formula & symmetry & experiment & functional & volume per atom [Å³/atom] \\
\hline
MgZrN$_{2}$ & I4$_{1}$/amd & - & r²SCAN & 11.4 \\
Hf5Se2S13 & P21/m & - & HSE06+D3 & 19.8 \\
NbO$_{2}$Br & Ama2 & - & r2SCAN+rVV10 & 17.3 \\
Li$_{2}$CuP & P6$_{3}$/mmc & volume 13.67 Å³/atom (150 K, diffraction) & r²SCAN & 13.4 \\
RbSnCl$_{3}$ & Pna2$_{1}$ & - & r2SCAN+rVV10 & 32.6 \\
NbOCl$_{3}$·H$_{2}$O & P2$_{1}$/m & - & r²SCAN & 19.1 \\
La4BiO4(SO4)(OH)S2 & Cc & - & r²SCAN & 17.5 \\
Y$_{3}$Ag$_{2}$Hg$_{3}$ & P$\bar{6}$2m & - & DFT-LDA & 22.3 \\
PbReO$_{4}$Cl & P3m1 & PbReO4Cl (Pmn21): volume 17.10 Å³/atom (173 K, diffraction) & r²SCAN & 18.0 \\
ZrB$_{12}$ & Fm$\bar{3}$m & volume 7.82 Å³/atom (293 K, diffraction) & GGA-PBEsol & 7.7 \\
ICl & Pnma & ICl (P21/c): volume 35.72 Å³/atom (diffraction) & r2SCAN+D4 & 33.1 \\
Rb$_{2}$LiYF$_{6}$ & Fm$\bar{3}$m & - & HSE & 15.9 \\
BaInO$_{3}$ & Pm$\bar{3}$m & - & r²SCAN & 15.1 \\
In2HSe3I & Cm & - & r2SCAN+rVV10 & 29.1 \\
Cu$_{3}$PSe$_{4}$ & Pmn2$_{1}$ & volume 20.39 Å³/atom (diffraction) & HSE & 20.8 \\
wollastonite-type CaGeO$_{3}$ & - & volume 14.31 Å³/atom (diffraction) & r2SCAN+rVV10 & 14.3 \\
Ba$_{3}$O$_{2}$Te & I4/mmm & - & r²SCAN & 29.0 \\
TiOF$_{2}$ & Cc & - & r2SCAN+rVV10 & 12.7 \\
NaBaV3O9 & P-6c2 & - & r2SCAN+rVV10 & 16.6 \\
Ti$_{3}$SiN$_{2}$ & P$\bar{3}$m1 & - & r²SCAN & 11.5 \\
Li$_{2}$AlO$_{2}$F & P$\bar{3}$m1 & - & r²SCAN & 8.0 \\
ScCrC$_{2}$ & Pmmn & - & r²SCAN & 10.3 \\
Si$_{6}$IBr$_{2}$ & C2/m & - & r2SCAN+D4 & 25.6 \\
delafossite AgScO$_{2}$ & R$\bar{3}$m & - & HSE & 13.8 \\